First-principles data

MnS in No. 166, biaxially strained by +1.2% in the (0001) plane
functional: PET-OMat-S (machine-learned potential)
volume: 15.7 Å³ per atom
expt.: unstrained MnS (F-43m): volume = 21.95 Å³/atom (diffraction)

CsO3Cl in R3m, -1.5% biaxial strain in the (11-20) plane
functional: PBE
volume: 21.1 Å³ per atom
expt.: unstrained CsO3Cl (R3m): volume = 19.67 Å³/atom (298 K, diffraction)

NaBiS2 in R-3m
functional: MACE-MPA-0 (machine-learned potential)
volume: 24.5 Å³ per atom

GaAl3As4 in No. 8
functional: GFN1-xTB (tight binding)
volume: 22.2 Å³ per atom

InGaN2 in No. 115
functional: WC
volume: 13.3 Å³ per atom

InAlBi2 in No. 38
functional: PBEsol
volume: 27.2 Å³ per atom

Cd5MgS3Se3 in No. 156
functional: MACE-MPA-0 (machine-learned potential)
volume: 27.7 Å³ per atom

CdZnTe2 in No. 160, 0.5 GPa
functional: PBEsol
volume: 30.5 Å³ per atom

MgZnO2 in P3m1, P3m1 order with 50% unlike pairs
functional: rigid-ion Morse (force field)
volume: 11.8 Å³ per atom

Ca4ZnO5 in No. 139, ε_[001] = +1.6%, uniaxial
functional: PBE
volume: 13.6 Å³ per atom

NbHf3O8 in No. 10, ε_[010] = +3%, uniaxial
functional: r2SCAN
volume: 12.4 Å³ per atom

MgFeO3 in No. 148, biaxially strained by +1.5% in the (0001) plane
functional: CHGNet 0.3.0 (machine-learned potential)
volume: 10.5 Å³ per atom

Ni3Pt in R-3m
functional: PBE
volume: 12.4 Å³ per atom

IrCo2 in No. 164, ε_[0001] = -2.4%, uniaxial
functional: MACE-MPA-0 (machine-learned potential)
remark: not the ground state
volume: 12.3 Å³ per atom

Sc4YAl2N7 in No. 160, 12 GPa
functional: PBE
volume: 10.5 Å³ per atom

calomel (HgCl)
functional: PBEsol+D3(BJ)
remark: doubtful: it relaxed to a cell whose proportions differ from the given one's by over 8%
volume: 22.6 Å³ per atom
expt.: volume = 27.35 Å³/atom (diffraction)